Calculated properties

- monoclinic ordered HgSnAs0.5Sb1.5 [C2, #5]: PET-OMAD-S (machine-learned potential) volume 32.5 Å³/atom
- Mo2NbSe2Te4 [P3m1]: r²SCAN+rVV10 volume 25.3 Å³/atom
- ZrGeO4 [Cm]: rigid-ion Morse (force field) volume 13.1 Å³/atom; vs expt.: ZrGeO4 (I41/a): volume = 10.41 Å³/atom (diffraction)
- tetragonal Al2GeSe [I-42d, #122], under an applied pressure of 4 GPa: MACE-MPA-0 (machine-learned potential) volume 22.9 Å³/atom
- trigonal Fe3CoPdMn [P3m1, #156], under an applied pressure of 20 GPa: MACE-MPA-0 (machine-learned potential) volume 11.2 Å³/atom
- monoclinic C4H4N6S2 [C2/c, #15], under an applied pressure of 8 GPa: HSE06+D3(BJ) (remark: doubtful: the cell isn't fully relaxed) volume 8.9 Å³/atom; vs expt.: C4H4N6S2 (C2/c) at ambient pressure: volume = 11.82 Å³/atom (293 K, diffraction)
- tetragonal CoNi7 [I4/mmm, #139]: EAM (force field) volume 10.9 Å³/atom
- monoclinic La4PdO7 [C2/m, #12]: GGA-PBEsol volume 15.0 Å³/atom; vs expt.: volume = 15.51 Å³/atom (diffraction)
- BaGe2 [P6/mmm]: GGA-PBEsol volume 27.2 Å³/atom; vs expt.: BaGe2 (I41/amd): volume = 27.93 Å³/atom (diffraction)
- orthorhombic Ge5Si4C [Imm2, #44], under an applied pressure of 5 GPa: r²SCAN volume 18.3 Å³/atom
- tetragonal Mn4Ni5 [I4/m, #87]: GGA-PBEsol volume 10.4 Å³/atom
- rhombohedral Fe2Co2Si [R-3m, #166]: r²SCAN volume 11.0 Å³/atom
- orthorhombic Mg2TiO4 [Imma, #74], under an applied pressure of 16 GPa: MACE-MPA-0 (machine-learned potential) volume 10.0 Å³/atom
- tetragonal PbSnZnSe3 [I4mm, #107], under an applied pressure of 1 GPa: r²SCAN volume 25.6 Å³/atom
- monoclinic Zr2TiPtSe8 [P2/m, #10], under an applied pressure of 3 GPa: rev-vdW-DF2 volume 21.6 Å³/atom
- orthorhombic ordered PbZnS1.5Te0.5 [Amm2, #38], under an applied pressure of 2 GPa: vdW-DF-cx volume 26.3 Å³/atom
- orthorhombic Bi2TeO6 [Cmce, #64]: GAM volume 14.1 Å³/atom
- tetragonal Si5C3 [P-4m2, #115]: TPSS volume 13.4 Å³/atom
- WAlO4 [P-421m]: PET-MAD-S 1.6 (machine-learned potential) volume 10.1 Å³/atom; vs expt.: WAlO4 (C2/m): volume = 9.78 Å³/atom (diffraction)
- orthorhombic TaCoGa2 [Cmcm, #63]: GGA-PBEsol volume 13.9 Å³/atom
- trigonal ordered Mg0.25Zn0.75Se0.25Te0.75 [P3m1, #156]: M06-SX volume 28.0 Å³/atom
- monoclinic ordered WGe0.5Sn1.5 [Cm, #8]: r²SCAN volume 18.4 Å³/atom
- trigonal MoSn4C5 [P3m1, #156]: PET-OMat-S (machine-learned potential) volume 15.7 Å³/atom
- TiMnIrRu [P42/mmc]: HSE03 volume 14.2 Å³/atom